DFT results

According to r2SCAN+U, CrVO4 (Pnma) has a total magnetic moment per atom of 0.00 Bohr magnetons per atom.
At the r2SCAN+rVV10 level, pyrite-type Bi2Pt shows a bulk modulus B of 98 GPa.
According to DFT-PBE, Pt2Ni3Co3 (R-3m) has a total magnetic moment per atom of 1.04 Bohr magnetons per atom.
According to DFT (r2SCAN), Cu2Na4S3 (Cm) has a total magnetic moment per atom of 0.00 Bohr magnetons per atom.
According to DFT (r2SCAN), InAu2Sc2 (P4/mbm) has a mass per unit volume of 9.83 g/cm3, a ΔE vs. competing phases of -30 meV/atom, a cohesive energy of 4.28 eV per atom and a density of states at the Fermi energy of 0.46 per eV per atom.
According to r2SCAN+rVV10, Ni6Mn2Mg (Fmmm) has a calculated band-gap energy of 0.00 eV.
According to DFT (r2SCAN), MnKO4 (Pnma) has a cell volume per atom of 15.6 Å3/atom. When it is measured, the volume is 16.20 Å³/atom (diffraction).
At the r2SCAN+rVV10 level, Th2PtF2 (P-3m1) shows a mass per unit volume of 11.15 g/cm3, a ΔE vs. competing phases of 124 meV/atom, a cohesive energy of 6.73 eV per atom and a density of states at the Fermi energy of 0.45 per eV per atom.
At the r2SCAN+rVV10 level, VUO5 (Pma2) shows an average discharge voltage to a 0.05 V cutoff vs. Li metal of 0.88 V, a lithium storage capacity with a lower cutoff voltage of 0.05 V of 726 mAh/g and a ΔV/V (Li half-cell, discharged to 0.05 V) of 65 %.
At the hybrid DFT (HSE06) level, RuKO3 (Pm-3m) shows a calculated band-gap energy of 1.41 eV.
At the r2SCAN+U+rVV10 level, VBr3 (C2/m) shows a mass per unit volume of 4.36 g/cm3. In experiments on VBr3 (BiI3 type, R-3), the density is 4.2 g/cm³ (298 K, pycnometer).
At the DFT (r2SCAN) level, NiCo (R-3m) shows a formation energy from the elements of 0.02 eV per atom.
According to DFT (r2SCAN), PbTh (P-6m2) has a total magnetic moment per atom of 0.00 Bohr magnetons per atom.
At the DFT-PBE level, TaO5P (P4/nmm) shows a calculated band-gap energy of 3.92 eV.
According to DFT (r2SCAN), Ni2YLaO6 (P21) has a cell volume per atom of 11.0 Å3/atom.
At the DFT (r2SCAN) level, KPbO4B (Pnma) shows a cell volume per atom of 14.2 Å3/atom.
According to DFT-PBE, V3TiHf2 (P63/mmc) has a cell volume per atom of 16.9 Å3/atom.
At the DFT-PBE level, CaNiC2 (P41) shows a mass per unit volume of 4.01 g/cm3, a ΔE vs. competing phases of -37 meV/atom and a cohesive energy of 5.78 eV per atom.
At the r2SCAN+U level, U2Cs2O7 (C2/m) shows a cell volume per atom of 19.9 Å3/atom.
At the r2SCAN+rVV10 level, Ag2KPS4 (I-42m) shows a mass per unit volume of 3.90 g/cm3, a ΔE vs. competing phases of -22 meV/atom and a cohesive energy of 3.47 eV per atom.
According to DFT (r2SCAN), HgCuNa2F7 (Imma) has a formation energy from the elements of -2.18 eV per atom.
At the r2SCAN+D4 level, C2NS2Br3 (P-1) shows a total magnetic moment per atom of 0.00 Bohr magnetons per atom.
At the hybrid DFT (HSE06) level, Mn2O4H (P21) shows a HSE06 band gap of 0.17 eV.
At the r2SCAN+rVV10 level, LaO2H (I4/mcm) shows a cell volume per atom of 11.4 Å3/atom.